First-principles data

Task: estimate the DFT (PBEsol) result for Hg$_2$CdTe$_3$ in P3m1, no. 156 (remark: without LO-TO splitting).
Answer: highest Γ-point phonon frequency 146 cm-1

Q: What does PET-OMAD-S (machine-learned potential) give for chalcopyrite copper aluminum sulfide in I$\bar{4}$2d, no. 122 (+3% biaxial strain in the (110) plane, other dimensions held) (remark: without LO-TO splitting)?
A: The highest Γ-point phonon frequency is 397 cm-1.
Measurements on unstrained CuAlS2 (I-42d) find a highest zone-centre phonon of 446 cm⁻¹ (single crystal, 300 K, Raman scattering).

Q: What does r2SCAN meta-GGA give for GeSi2 in I41/amd (-2% uniaxial strain along [100]) (remark: without LO-TO splitting)?
A: The highest Γ-point phonon frequency is 501 cm-1.

Task: estimate the DFT (PBEsol) result for ZnAgAu$_2$Ti$_2$Mg$_2$ in P$\bar{4}$m2, no. 115 (remark: without LO-TO splitting).
Answer: highest Γ-point phonon frequency 283 cm-1

Q: What does MACE-MPA-0 (machine-learned potential) give for MnAl (manganese aluminum) in P4/mmm, no. 123 (remark: without LO-TO splitting)?
A: The highest Γ-point phonon frequency is 267 cm-1.

Q: What does HSE06 hybrid DFT give for Zn$_3$La$_2$Ca in P4/mmm, no. 123 (remark: without LO-TO splitting)?
A: The highest Γ-point phonon frequency is 162 cm-1.

Task: estimate the DFT (PBEsol) result for ScCo2B2 in Fddd (remark: doubtful: it relaxed to a cell whose proportions differ from the given one's by over 8%; without LO-TO splitting).
Answer: highest Γ-point phonon frequency 787 cm-1

Q: What does DFT-LDA give for HfS3 in P21/m (remark: without LO-TO splitting)?
A: The highest Γ-point phonon frequency is 495 cm-1.
Experiment gives it a highest zone-centre phonon of 527 cm⁻¹ (298 K, Ag mode, Raman).